revPBE+D3 predicts that titanium(III) oxychloride (space group Pmmn) has an a-axis length of 3.218 Å, a cell length b of 3.980 Å and a c-axis length of 7.308 Å. Experiment gives it a = 3.361, b = 3.786, c = 8.045 Å (diffraction, on the paper's own axes).
r2SCAN0 gives A15 Mo3Si (space group Pm-3n) an average volume per atom of 14.2 A^3/atom. In experiments on it, the volume is 14.58 Å³/atom (diffraction).